Compound & Space group & System & Functional & Remark & Highest zone-center phonon frequency [cm-1] & observed \\
\hline
Zn$_2$MgPbSe$_2$Te$_2$ & Cm, #8 & - & HSE06 & without LO-TO splitting & 259 & - \\
Bi$_4$Rh$_4$Se$_3$S & R3, #146 & uniaxially strained by +1.6% along [11$\bar{2}$0] & PET-OMAD-S (machine-learned potential) & without LO-TO splitting & 286 & - \\
hexagonal VWPt6 & P-6m2 & - & PET-OMat-S (machine-learned potential) & without LO-TO splitting & 193 & - \\
Mg-Pd compound Mg$_2$Pd & I4/mmm, #139 & - & PBEsol & without LO-TO splitting & 308 & - \\
B7NP6 & R3 & - & PBEsol & without LO-TO splitting & 861 & - \\
K3TaS2Se2 & Fmm2 & - & r2SCAN & without LO-TO splitting & 431 & - \\
ZnTe (zinc telluride) & P6$_4$22, #181 & +1.2% biaxial strain parallel to (11$\bar{2}$0) & WC & without LO-TO splitting & 209 & unstrained ZnTe (zinc blende, F-43m): highest zone-centre phonon 177 cm⁻¹ (single crystal, 300 K, off-resonance Raman) \\
Ti2SSe2Te & P3m1 & - & r2SCAN+D3(BJ) & without LO-TO splitting & 349 & - \\
SrCaLi$_2$P$_2$ (strontium calcium lithium phosphide) & P$\bar{3}$m1, #164 & - & PBEsol & without LO-TO splitting & 445 & - \\
rutile GeO$_2$ & - & shear strain of +3% between the [001] and [100] directions & rigid-ion Morse (force field) & without LO-TO splitting & 976 & unstrained GeO2 (rutile, P42/mnm): highest zone-centre phonon 870 cm⁻¹ (single crystal, B2g, Raman) \\
La-Ru-Zn compound La$_3$RuZn$_2$ & P4/mmm, #123 & -2.4% biaxial strain parallel to (001) & HISS & without LO-TO splitting & 145 & - \\
Ti-V-W compound TiV$_4$W & F$\bar{4}$3m, #216 & under biaxial strain of +2% in the (001) plane, other dimensions fixed & PBEsol & without LO-TO splitting & 372 & - \\
Mo$_6$B$_3$C & Amm2, #38 & - & r2SCAN & without LO-TO splitting & 583 & - \\
Tl$_2$ZnSiP$_4$ & I$\bar{4}$2m, #121 & - & PBEsol & without LO-TO splitting & 439 & - \\
Ni3C & R-3c & -1% uniaxial strain along [11-20] & MACE-MPA-0 (machine-learned potential) & without LO-TO splitting & 618 & - \\
Ga$_2$TeSe & P$\bar{6}$m2, #187 & uniaxially strained by +2.4% along [11$\bar{2}$0] & LDA & without LO-TO splitting & 295 & - \\
Al$_3$Hf$_6$CN$_2$ & C2/m, #12 & - & PET-OMAD-S (machine-learned potential) & without LO-TO splitting & 626 & - \\
Sc$_2$Ni$_2$Ge (scandium nickel germanide) & Immm, #71 & - & HSE06 & without LO-TO splitting & 271 & - \\
RbK2InCl4 & P2/m & +0.75% biaxial strain in the (001) plane & PBEsol & without LO-TO splitting & 146 & - \\
Hf$_2$GaN (hafnium gallium nitride) & P6$_3$/mmc, #194 & uniaxially strained by +1% along [1$\bar{1}$00] & PET-OMat-S (machine-learned potential) & without LO-TO splitting & 533 & - \\
BaSnV2O8 & P-3m1 & - & PBEsol & without LO-TO splitting & 971 & - \\
Pt5GaP & P4/mmm & -4.5% uniaxial strain along [110] & HSEsol & without LO-TO splitting & 393 & - \\
Ir$_2$YB$_2$C & I4/mmm, #139 & - & PET-OMat-S (machine-learned potential) & without LO-TO splitting & 1252 & - \\
ScLaGe$_2$O$_7$ & C2, #5 & - & r2SCAN & without LO-TO splitting & 845 & - \\